DFT results

At the OFR2 level, a tungsten dopant on a niobium site (site 1 of 2) in orthorhombic zirconium niobium vanadium nitride (ZrNb2VN4) (Pmm2, #25) (1 in 8) shows a density of electronic states g(E) within roughly 0.4 eV on either side of the Fermi level of 0.378 states/eV per atom.

At the PET-OMat-S (machine-learned potential) level, the (111) surface plane of cubic titanium rhodium boride (Ti2Rh6B) (Fm-3m, #225) (13.5 Å film) shows a specific surface energy of 2.1 J m⁻².

According to SCAN+rVV10, an arsenic dopant on a selenium site (site 1 of 5) in monoclinic ordered GeS0.125Se0.875 (Cm, #8) (1 in 14) (remark: doubtful: it includes the strain energy of another functional's geometry) has a substitution energy of 1.3 eV.

At the GGA-PBEsol level, the tetragonal Cl2Fr4O(100) surface (I4/mmm, #139) (5.8 Å film) shows an electron affinity χ of 1.3 eV.

According to HISS, the (010) surface plane of orthorhombic zinc metatitanate (ZnTiO3) (Cmc2_1, #36) (6.8 Å film) has a calculated minimum vertical band gap of 4.704 eV. As measured, bulk ZnTiO3 (R-3) has a band gap of 3.1 eV.

At the PBEsol+D3 level, a neutral tellurium vacancy defect in a sheet of Se2Te (36-atom cell) shows a calculated maximum bandgap in the neighbourhood of the Fermi energy of 0.722 eV and a calculated E_gap (HOMO-LUMO) of 0.000 eV.

According to GGA-PBEsol, a neutral germanium vacancy defect (9-fold site) in hexagonal lanthanum rhodium germanide (LaRh6Ge4) (P-6m2, #187) (33-atom cell, from the pure elements) has an E_form of 4.1 eV.

According to MACE-MPA-0 (machine-learned potential), trigonal intermetallic Pd2In3 (P-3m1, #164) has a formation energy per atom of -0.5 eV per atom. In experiments on it, the formation enthalpy is -276.1 kJ/mol (powder, 320 K, tin solution calorimetry).